HgNa3F6 in R3, #146 by BEEF-vdW -> atomic volume 15.5 Å^3/atom
Ni8Co in I4/mmm, #139 by HISS -> atomic volume 11.5 Å^3/atom
SbInSe2 in R-3m, #166 by r2SCAN -> atomic volume 27.2 Å^3/atom
NbTa2AsP2 in Amm2, #38, -3% uniaxial strain along [001] by TM -> atomic volume 15.9 Å^3/atom
Ag2LaMg in R-3m, #166 by HSE06 -> atomic volume 24.4 Å^3/atom
pyrochlore Sc2Si2O7 in Fd-3m, -1% biaxial strain in the (111) plane by r2SCAN -> atomic volume 9.0 Å^3/atom; vs experimental value: unstrained Sc2Si2O7 (C2/m): volume = 11.47 Å³/atom (diffraction)
La2O2Se (lanthanum oxyselenide) in I4/mmm, #139 by PBEsol -> atomic volume 19.9 Å^3/atom; vs experimental value: La2O2Se (P-3m1): volume = 20.44 Å³/atom (diffraction)
Zr3N in P6322 by BEEF-vdW -> atomic volume 18.4 Å^3/atom
Hg3Cd3SeTe5 in P3m1 by PBEsol -> atomic volume 33.4 Å^3/atom
RuSn in Pm-3m by PET-OMAD-S (machine-learned potential) -> atomic volume 16.3 Å^3/atom
AuSrO2 in C2/m, #12 by TM -> atomic volume 15.7 Å^3/atom
SnMgPAs in R3m, #160 by MACE-MPA-0 (machine-learned potential) -> atomic volume 27.0 Å^3/atom
MgBaSeS in Pmm2, #25 by HSE06 -> atomic volume 27.1 Å^3/atom
MoNb2ZrS8 in P3m1, #156 by optPBE-vdW (remark: doubtful) -> atomic volume 20.7 Å^3/atom
In2KF7 in Cmmm, #65 by PET-MAD-S 1.6 (machine-learned potential) -> atomic volume 15.0 Å^3/atom; vs experimental value: In2KF7 (P21/m): volume = 14.44 Å³/atom (diffraction)
CsCl-type InRh in Pm-3m, #221 by LDA -> atomic volume 15.8 Å^3/atom; vs experimental value: volume = 16.32 Å³/atom (diffraction)
Ca2GaSbO6 in C2/m by r2SCAN -> atomic volume 11.5 Å^3/atom
ordered Cd0.25Hg0.75S0.75Se0.25 in R3m, #160 by SOGGA -> atomic volume 25.9 Å^3/atom
CsLaTe2 in R-3m by PET-MAD-S 1.6 (machine-learned potential) -> atomic volume 43.4 Å^3/atom
Al2Os2NdB in P4/mmm, #123 by PBEsol (remark: doubtful) -> atomic volume 16.1 Å^3/atom
Sr3PN in Cm, #8 by r2SCAN+D4 -> atomic volume 27.2 Å^3/atom
ordered Zr0.5Ti0.5NiGe2 in P4mm, #99, at 20 GPa by MACE-MPA-0 (machine-learned potential) -> atomic volume 13.8 Å^3/atom
Mg3BN3 (magnesium boron nitride) in P4/mmm, #123 by r2SCAN -> atomic volume 10.6 Å^3/atom; vs experimental value: Mg3BN3 (P63/mmc): volume = 12.46 Å³/atom (diffraction)
TaRu3Ge2 in P4/mmm, +1.6% uniaxial strain along [001] by r2SCAN -> atomic volume 14.3 Å^3/atom
ordered In0.5Ga0.5BN2 in R3m, #160 by PBEsol -> atomic volume 9.4 Å^3/atom
VSe in P63/mmc, +2% uniaxial strain along [0001] by r2SCAN-L (remark: not the ground state) -> atomic volume 19.1 Å^3/atom; vs experimental value: unstrained VSe (P63/mmc): volume = 16.59 Å³/atom (diffraction)
CuScO2 in P-42_1m, #113 by PBEsol -> atomic volume 10.7 Å^3/atom; vs experimental value: CuScO2 (P63/mmc): volume = 12.77 Å³/atom (100 K, diffraction)
Au3Pd5Pt4 in Cm, #8 by HSE12 -> atomic volume 15.5 Å^3/atom
PbAl2Co2Si in Imma, #74 by r2SCAN -> atomic volume 15.5 Å^3/atom
Sn8AuCu in C222, #21 by SevenNet-l3i5 (machine-learned potential) -> atomic volume 25.5 Å^3/atom
LaYSc2Sb2 in Imma by r2SCAN -> atomic volume 27.2 Å^3/atom
GaTiSi in Cmcm, #63 by CHGNet 0.3.0 (machine-learned potential) -> atomic volume 15.3 Å^3/atom